BaSn3O4 in P-62c, No. 190 | HSE06 | theoretical bandgap: 2.58 eV
alpha-PbO2-type manganese(II) fluoride | r2SCAN+U | E_form: -2.95 eV/atom; vs measured: MnF2 (P42/mnm): formation enthalpy -803 kJ/mol (298 K)
Bi5Ru2O12 in C2/m | r2SCAN+DMFT at 600 K, paramagnetic | highest DMFT-calculated instantaneous local moment along the quantization axis: 2.12 Bohr magnetons | paramagnetic DMFT band gap: 0.0 eV
GdNi3Al9 in R32 | r2SCAN | r2SCAN full-QHA average linear CTE at 300 K: 10.3 ×10⁻⁶ K⁻¹ | proportion of the positive part of the thermal expansion coefficient α at 300 K cancelled by phonons with Grüneisen parameter γ < 0, from the r2SCAN functional: 0.00 %
EuHfF7 in P2_1, No. 4 | r2SCAN+rVV10 | E_form: -4.05 eV/atom
strontium nitride bromide (Sr2NBr) in R-3m, No. 166 | r2SCAN | E_form: -1.52 eV/atom
ilmenite magnesium metastannate | HSE06 | E (HSE06): 214 GPa | shear modulus of elasticity: 84 GPa | K: 160 GPa | θ_Debye: 570.4 K
antimony trioxide (Sb2O3) in Fd-3m, No. 227 | r2SCAN | E_form: -1.41 eV/atom; vs measured: formation enthalpy -708.8 kJ/mol (cubic, 298 K)
CuCrRhSe4 (001) surface in Imma, No. 74 | r2SCAN | surface energy per unit area: 0.68 J/m2
Ga2Al4O9 in P-3c1, No. 165 | HSE06 | theoretical min. direct gap: 6.68 eV
Ca3Pd7As4 in C2/m, (20-1) surface | r2SCAN | surface energy per unit area: 0.87 J/m2
wurtzite cadmium sulfide | r2SCAN | density: 4.72 g/cm3 | cohesive energy (E_coh): 2.82 eV/atom; vs measured: density 4.82 g/cm³ (hexagonal, 298 K), cohesive energy 128 kcal/mol, or 2.78 eV per atom
CeRu4P12 in Im-3 | r2SCAN | bulk elastic modulus: 174 GPa
lanthanum metaborate (LaB3O6) in C2/c, No. 15 | r2SCAN | mean atomic volume: 10.6 Å3/atom; vs measured: volume 10.53 Å³/atom (diffraction)
BaSrMgWO6 in F-43m, No. 216 | r2SCAN+U | mean atomic volume: 12.9 Å3/atom
Ca3Al3N5 in P-1 | G0W0 from HSE06 | lowest direct HSE06+G0W0 bandgap: 4.64 eV | G0W0 offset of the lowest direct gap above the band gap (HSE06 starting point): 0.12 eV
GaGe2Sb (001) surface in I-42d, No. 122 | r2SCAN+rVV10 | surface energy per unit area: 0.85 J/m2
CAsON2S2F5 in P21/c | r2SCAN+rVV10 | E_form: -1.21 eV/atom
ZrTiC (010) surface in Pmmn, No. 59 | r2SCAN | surface energy per unit area: 1.79 J/m2
YAgBi2S5 in C2/m, No. 12 | HSE06 | mean atomic volume: 24.2 Å3/atom
Sr2Si5N8 in Pmn2_1, No. 31 | derived from diffusion Monte Carlo on cohesion (with LDA's fixed nodes) and from the RPA on formation and cohesion (on r2SCAN's orbitals) | RPA underestimation of the cohesive energy: 0.16 eV/atom
Mn2NiPtSb2 in R3m, No. 160 | r2SCAN | maximum local magnetic moment: 3.99 Bohr magnetons | saturation magnetization: 0.86 T | magnitude of the spin polarisation of the Fermi-level density of states: 44 % | energy of the lowest non-ferromagnetic order relative to the ferromagnetic state: 131 meV per magnetic atom
pyrochlore La2Hf2O7 in Fd-3m | r2SCAN | magnetization M: 0.00 μ_B/atom
TiNiB3 in Cmcm, No. 63 | r2SCAN (remark: the magnetic order is undecided) | magnetization M: 0.06 μ_B/atom
Ti4WBi2 in I4/mcm, No. 140 | r2SCAN | density: 8.93 g/cm3 | formation energy ΔEcp relative to the most competing phases: 73 meV/atom | cohesive energy (E_coh): 4.61 eV/atom | density of states at the Fermi energy: 0.38 per eV per atom
ZrZn in Pm-3m, (110) surface | r2SCAN | work function: 4.09 eV
LiPtH3 in Pm-3m, No. 221 | r2SCAN | magnetization M: 0.00 μ_B/atom
AuGaI4 in I-4 | derived from G0W0 from r2SCAN | theoretical smallest direct gap from G₀W₀, neglecting the electron–hole interaction: 3.19 eV
GdZnSn (10-12) surface in P6_3/mmc, No. 194 | r2SCAN | surface energy per unit area: 1.21 J/m2
Ca2FeAlO5 in Ima2 | r2SCAN | mean atomic volume: 12.0 Å3/atom
La2CoSi in R3m, No. 160 | r2SCAN+DMFT at 600 K with a fixed double counting | magnetic-ion contribution to the states at the poorer edge of the DMFT gap (0 if there is no gap or a wide band sets it): 0.00 %
BiScSe3 in Pnma, No. 62 | rev-vdW-DF2 | Debye sound velocity: 1.85 km s⁻¹ | maximum sound velocity over all directions: 3.69 km s⁻¹ | lowest elastic wave velocity along any direction: 1.36 km s⁻¹ | polycrystalline acoustic impedance: 19.6 MRayl | Cahill minimum thermal conductivity κ_min at 300 K: 0.40 W m-1 K-1